First-principles data

With PBEsol, we obtain for the (11$\bar{2}$0) ordered In$_{0.5}$Ga$_{0.5}$P surface [No. 156] (t$_{film}$ = 6.0 Å) a surface energy of 0.69 J/m². Calculations on $\mathrm{Va_{Na}}^{0}$ in Na$_{2}$CdCl$_{4}$ [No. 55] (28-site supercell) with PBEsol (remark: doubtful: the moment doesn't fit the electron count, so bands are partly filled on this k-mesh) yield a calculated widest gap near the Fermi level of 3.698 eV and a calculated gap between filled and empty levels of 0.000 eV. With PET-OMAD-S (machine-learned potential), we obtain for Ga$_{2}$AlAs$_{2}$Sb [No. 31] an elastic Debye temperature of 303.4 K. Calculations on SrHfZn2 [P4/mmm] with PBE yield a formation energy of -0.09 eV per atom. With optB88-vdW, we obtain for WMo$_{2}$S$_{3}$Se$_{3}$ [No. 8] (remark: doubtful: it includes the strain energy of another functional's geometry) a formation energy of -0.82 eV per atom. Calculations on the Au_Mg defect in Hf2MgCaP4 [#123] (1 in 8) with r2SCAN (remark: doubtful) yield a substitution energy of 2.19 eV. With PW91, we obtain for the (11$\bar{2}$0) ordered CdS$_{0.2}$Se$_{0.4}$Te$_{0.4}$ surface [No. 160] (t$_{film}$ = 6.7 Å) a calculated smallest direct gap of 1.591 eV. With revPBE, we obtain for the (010) HfPtSi$_{2}$ surface [No. 31] (t$_{film}$ = 11.5 Å) (remark: doubtful: it includes the strain energy of another functional's geometry) a surface energy of 1.66 J/m². With PET-OMat-S (machine-learned potential), we obtain for LiNi2Sn [Fm-3m] a volume of 13.4 Å³ per atom. Experimentally, LiNi2Sn (Fm-3m) has a volume of 13.25 Å³/atom (diffraction). With PBEsol, we obtain for the (110) beta-mercury sulfide surface (t$_{film}$ = 22.9 Å) an electron affinity of 5.38 eV. With PBEsol, we obtain for S substituting for F in α-KHF2 [I4/mcm] (1 in 16) a net spin moment of the cell of 1 μB and a largest spin moment on one atom of 0.207 μB. Calculations on Zr$_{2}$CN [No. 166] with r2SCAN (remark: doubtful: it includes the strain energy of another functional's geometry) yield a formation energy of -1.55 eV per atom. Calculations on ordered SrCaSn$_{0.25}$Ge$_{0.75}$ [No. 6] with PBEsol yield a hole mass (harmonic mean over directions) of 0.370 m_e and an energy of mixing from SrCaSn and SrCaGe in the Pnma structure of 5.320 meV/atom. With SevenNet-l3i5 (machine-learned potential), we obtain for $\mathrm{Va_{O}}^{0}$ (next to 1 Ga and 3 Zn) in IGZO (InGaZnO$_{4}$) [No. 160] (28-atom supercell, referenced to the pure elements) a formation energy of 4.38 eV. With PBEsol+D3(BJ), we obtain for Pb$_{2}$Si$_{4}$C$_{3}$Ge$_{3}$ [No. 8] a density of states within about 0.4 eV of the Fermi level of 0.188 states/eV per atom. Calculations on a 2D form of 1T-SnSSe (4 layers thick) with HSE06@PBE yield a calculated band gap of 1.07 eV. As measured, SnSSe (alloy, P-3m1) has a band gap of 1.59 eV (nanostructure, diffuse reflectance). Calculations on the (010) Nb$_{6}$AsP$_{5}$ surface [No. 44] (t$_{film}$ = 5.0 Å) with PBEsol yield a density of states within about 0.2 eV of the Fermi level of 0.838 states/eV per atom. Calculations on ordered Ba$_{0.5}$Ca$_{0.5}$ReH$_{9}$ [No. 164] with PBE yield a hole mass (harmonic mean over directions) of 0.681 m_e, a shear modulus (Hill average) of 7.98 GPa, a Young's modulus (Hill average) of 22.26 GPa and a highest zone-centre vibration of the computed cell of 2082 cm⁻¹. With PBE, we obtain for WAu$_{7}$ [No. 229] (remark: doubtful) a density of states within about 0.4 eV of the Fermi level of 1.016 states/eV per atom. With LDA, we obtain for $\mathrm{Al_{Ge}}$ in ordered Ge$_{0.5}$Si$_{0.5}$O$_{2}$ [No. 113] (substitution level 1/4) a lattice constant a of 4.263 Å, a lattice constant c of 5.543 Å, a mean distance from the doped site to its 6 nearest neighbours of 1.869 Å and a change in volume per atom of -0.477 %. With r2SCAN, we obtain for 2H-Si$_{0.5}$Ge$_{0.5}$ a volume of 21.3 Å³ per atom. With LAK, we obtain for Li$_{4}$NF [No. 88] a calculated band gap of 2.75 eV. With PBE, we obtain for the (11$\bar{2}$0) GaAlNP surface [No. 156] (t$_{film}$ = 5.3 Å) a mean distance to the nearest neighbour of 1.985 Å, a distance between the film's outermost nuclei of 4.337 Å and a shortest distance between two atoms of 1.808 Å. With PBE, we obtain for the (110) surface of Au [Fm-3m] (10.1 Å film) a work function of 4.96 eV. Experimentally, it has a work function of 5.37 eV (fcc, (110) face).